Calculated properties

LDA run on CaCl₆Cs₂Sr in Fm3̄m finished: volume per atom = 31.1 Å^3/atom
PET-OMat-S (machine-learned potential) run on HgSnS2 in R-3m finished: volume per atom = 23.2 Å^3/atom
optPBE-vdW run on AsGaInSb in P4mm, under biaxial strain of -0.75% in the (001) plane finished: volume per atom = 27.3 Å^3/atom
PET-OMAD-S+D3(BJ) (machine-learned potential) run on Al₄As₂InP₃ in R3m, under 4.5 GPa finished: volume per atom = 20.7 Å^3/atom
PBEsol run on GeInSn₄Te₆ in C2/m finished: volume per atom = 29.8 Å^3/atom
PET-OMat-S (machine-learned potential) run on monoclinic N₃Na finished: volume per atom = 15.1 Å^3/atom
r²SCAN+SOC run on Hf₅Zn in P4/mmm finished: volume per atom = 20.9 Å^3/atom
PBEsol run on Ba₂HfSe₄ in I4/mmm, under biaxial strain of +0.5% in the (001) plane finished: volume per atom = 30.5 Å^3/atom
AM05 run on Cu₂In₄Ni in R3̄m, under biaxial strain of +3% in the (0001) plane finished: volume per atom = 19.6 Å^3/atom
optPBE-vdW run on NbVAu2 in P4/mmm, -0.75% biaxial strain in the (110) plane finished: volume per atom = 16.7 Å^3/atom
r2SCAN run on CaMn₂P₂ in P3̄m1, [0001] axis strained uniaxially by -0.75% finished: volume per atom = 17.7 Å^3/atom
PBEsol run on EuPtSn2Si in I4mm finished: volume per atom = 22.3 Å^3/atom
PET-OMAD-S+D3(BJ) (machine-learned potential) run on 2H-Se₂W, under 1.5 GPa finished: volume per atom = 18.4 Å^3/atom [measured: Se2W (P63/mmc) at ambient pressure: volume 20.26 Å³/atom (diffraction)]
PET-OMat-S (machine-learned potential) run on Mg₄ScSr in F4̄3m, [110] axis strained uniaxially by +2.4% finished: volume per atom = 27.3 Å^3/atom
PET-OMAD-S (machine-learned potential) run on Cu₄PtRh in P4/mmm finished: volume per atom = 12.4 Å^3/atom
r2SCAN run on OTa in P4/nmm, [001] axis strained uniaxially by +2.4% finished: volume per atom = 11.6 Å^3/atom [measured: unstrained OTa (Fm-3m): volume 10.81 Å³/atom (diffraction)]
PET-MAD-S 1.6 (machine-learned potential) run on AsSe₃Tl₃ in R3m finished: volume per atom = 30.5 Å^3/atom [measured: volume 28.50 Å³/atom (diffraction)]
PBEsol run on BaClF in P4/nmm finished: volume per atom = 22.5 Å^3/atom [measured: volume 23.25 Å³/atom (diffraction)]
SevenNet-0 (machine-learned potential) run on InPd₃ in Pm3̄m, [110] axis strained uniaxially by -1.6% finished: volume per atom = 16.5 Å^3/atom
r2SCAN run on AgAuHfZr in P4mm finished: volume per atom = 19.6 Å^3/atom
r2SCAN run on Cd2Zn2S3Se in Amm2 finished: volume per atom = 23.1 Å^3/atom
r2SCAN run on PtTa in Pmma finished: volume per atom = 16.2 Å^3/atom
MS0 run on CdMg3STe3 in R3m finished: volume per atom = 31.1 Å^3/atom
PBEsol run on HNaS in P2₁/m finished: volume per atom = 16.6 Å^3/atom
r²SCAN+SOC run on F₅InZr in Imm2 finished: volume per atom = 21.4 Å^3/atom
HISS run on L12 Ni₃Sn, [001] axis strained uniaxially by +1.6% finished: volume per atom = 12.4 Å^3/atom [measured: unstrained Ni3Sn (Pm-3m): volume 13.03 Å³/atom (diffraction)]
GFN1-xTB (tight binding) run on ordered Sn₀.₆Si₀.₄ in I4₁/amd finished: volume per atom = 28.3 Å^3/atom
r²SCAN+D4 run on In4BiSb2Se in I-42m finished: volume per atom = 35.5 Å^3/atom
r2SCAN run on KBe4As3 in P4/mmm finished: volume per atom = 17.4 Å^3/atom
r2SCAN run on Li₂MgSb₂Zn in P4̄m2 finished: volume per atom = 22.8 Å^3/atom
PET-OMAD-S (machine-learned potential) run on Ag₄AlInPt₂ in P6̄m2 finished: volume per atom = 17.7 Å^3/atom
HSE06 run on Bi₂InTl in I4̄2d finished: volume per atom = 39.6 Å^3/atom